First-principles data

| crystal | space group | case | method | remark | calculated smallest valence-to-conduction band separation at the same k-point [eV] | experimental value |
|---|---|---|---|---|---|---|
| olivine-type beryllium aluminate | - | - | optB86b-vdW | - | 6.36 | band gap 9.0 eV (approximate value) |
| tetragonal Ag5CsTe3 | P42/mnm, #136 | on the r2SCAN+rVV10 structure | G0W0@HSE06 | - | 0.72 | - |
| DyFeO3 orthoferrite | - | - | r2SCANh | 4f levels left out | 3.06 | DyFeO3 (Pnma): band gap 2.1 eV (nanostructure) |
| 1T-zirconium disulfide | - | - | r2SCANh | - | 2.59 | - |